{"compound": "BaCdPF", "space_group": "P4/nmm", "method": "LDA", "volume [Å³/atom]": 20.8}
{"compound": "Pt2RuTiSi4", "space_group": "Pm", "system": "at 12 GPa", "method": "MACE-MPA-0 (machine-learned potential)", "volume [Å³/atom]": 14.0}
{"compound": "In3AlAs4", "space_group": "R3m", "method": "PBE", "volume [Å³/atom]": 28.0}
{"compound": "SnGe", "space_group": "P63mc", "method": "SevenNet-0 (machine-learned potential)", "volume [Å³/atom]": 30.0}
{"compound": "NbP", "space_group": "I41md", "system": "+1.5% uniaxial strain along [001]", "method": "PET-MAD-S 1.6 (machine-learned potential)", "volume [Å³/atom]": 16.1}
{"compound": "Na2FeO4", "space_group": "Cmcm", "system": "-0.8% biaxial strain in the (001) plane", "method": "PET-OMat-S (machine-learned potential)", "volume [Å³/atom]": 14.0}
{"compound": "Ga2Al3", "space_group": "C2/m", "system": "-2.4% biaxial strain in the (001) plane", "method": "PBE", "volume [Å³/atom]": 17.0}
{"compound": "ZrTiO4", "space_group": "P-4m2", "method": "PET-MAD-S 1.6 (machine-learned potential)", "volume [Å³/atom]": 10.6}
{"compound": "Ti6ZnSn", "space_group": "P-6m2", "system": "-0.5% biaxial strain in the (11-20) plane", "method": "PET-OMAD-S (machine-learned potential)", "volume [Å³/atom]": 16.5}
{"compound": "Ge5Si9", "space_group": "R3m", "system": "-4.5% biaxial strain in the (0001) plane", "method": "MACE-MPA-0 (machine-learned potential)", "volume [Å³/atom]": 20.0}
{"compound": "Hf2TiSnS8", "space_group": "Cm", "system": "-3% biaxial strain in the (100) plane", "method": "PBE+D3(BJ)", "volume [Å³/atom]": 20.2}
{"compound": "Cd3HgTe4", "space_group": "P-43m", "system": "at 8 GPa", "method": "PET-OMAD-S (machine-learned potential)", "volume [Å³/atom]": 29.9}
{"compound": "In3GaAs4", "space_group": "R3m", "system": "+1.2% uniaxial strain along [0001]", "method": "PET-OMAD-S (machine-learned potential)", "volume [Å³/atom]": 27.1}
{"compound": "Fe2Pt3Ni3", "space_group": "P4mm", "system": "+2% biaxial strain in the (001) plane", "method": "PET-OMat-S (machine-learned potential)", "volume [Å³/atom]": 13.2}
{"compound": "TlMn3VO6", "space_group": "Cm", "method": "PBE+U", "volume [Å³/atom]": 13.8}
{"compound": "MgMnOS", "space_group": "Cm", "method": "CHGNet 0.3.0 (machine-learned potential)", "volume [Å³/atom]": 14.3}
{"compound": "TaNbVN3", "space_group": "P3m1", "method": "PET-OMat-S (machine-learned potential)", "volume [Å³/atom]": 10.3}
{"compound": "SiGe", "space_group": "C2/c", "system": "at 2 GPa", "method": "Tersoff (force field)", "volume [Å³/atom]": 20.8}
{"compound": "tetragonal BiOCl", "system": "at 4 GPa", "measured": "BiOCl (P4/nmm) at ambient pressure: volume = 18.49 Å³/atom (293 K, diffraction)", "method": "LDA", "volume [Å³/atom]": 16.8}
{"compound": "HfTiV2O8", "space_group": "Cmm2", "system": "+2.4% uniaxial strain along [100]", "method": "MACE-MPA-0 (machine-learned potential)", "volume [Å³/atom]": 11.2}
{"compound": "TiMoSi4", "space_group": "Amm2", "system": "-1.6% uniaxial strain along [100]", "method": "PBEsol", "volume [Å³/atom]": 13.8}
{"compound": "TiGe", "space_group": "F-43m", "method": "PET-MAD-S 1.6 (machine-learned potential)", "volume [Å³/atom]": 24.5}
{"compound": "Ca2AuN", "space_group": "Fm-3m", "system": "at 7.5 GPa", "measured": "Ca2AuN (Cmcm) at ambient pressure: volume = 19.89 Å³/atom (diffraction)", "method": "PBEsol", "volume [Å³/atom]": 17.0}
{"compound": "AgInSe2", "space_group": "P4/nmm", "system": "-1.5% biaxial strain in the (001) plane", "measured": "unstrained AgInSe2 (I-42d): volume = 27.27 Å³/atom (diffraction)", "method": "PET-OMAD-S (machine-learned potential)", "volume [Å³/atom]": 21.6}
{"compound": "HfMoO5", "space_group": "Pm", "system": "-1.5% uniaxial strain along [100]", "method": "PBE", "volume [Å³/atom]": 13.8}
{"compound": "ZrWC2", "space_group": "P-6m2", "method": "PBE", "volume [Å³/atom]": 11.7}
{"compound": "HfMoN2", "space_group": "P-3m1", "system": "-1% biaxial strain in the (0001) plane", "method": "PET-OMat-S (machine-learned potential)", "volume [Å³/atom]": 10.9}
{"compound": "TiSiC2", "space_group": "P3m1", "method": "PBEsol", "volume [Å³/atom]": 11.6}
{"compound": "Ti3AlGe2", "space_group": "P63/mmc", "method": "optB88-vdW", "volume [Å³/atom]": 18.3}
{"compound": "SnSi2O6", "space_group": "C2", "system": "+2% uniaxial strain along [001]", "method": "rev-vdW-DF2", "volume [Å³/atom]": 13.9}
{"compound": "W2S3Se", "space_group": "P-3m1", "system": "+2.4% biaxial strain in the (0001) plane", "method": "r2SCAN+rVV10", "volume [Å³/atom]": 19.4}
{"compound": "TiNbCo4", "space_group": "Pmma", "method": "PET-OMat-S (machine-learned potential)", "volume [Å³/atom]": 12.4}